Simulation summary

Calculations on monoclinic CuAgHgSiSe2Te2 in C2 with PBEsol yield a V/N of 26.2 A^3/atom.
In the lab, unstrained CuMoO4 (P-1) shows a volume of 11.13 Å³/atom (diffraction). Calculations on copper molybdate-III ((001) plane strained biaxially by +2%) with r2SCAN yield a V/N of 11.3 A^3/atom.
Calculations on monoclinic Li2CrBr4 in C2/m with HSE06 yield a V/N of 24.1 A^3/atom.
As measured, TiO2 (P42/mnm) has a volume of 10.40 Å³/atom (diffraction). With PBEsol, we obtain for rutile (titanium dioxide) a V/N of 10.3 A^3/atom.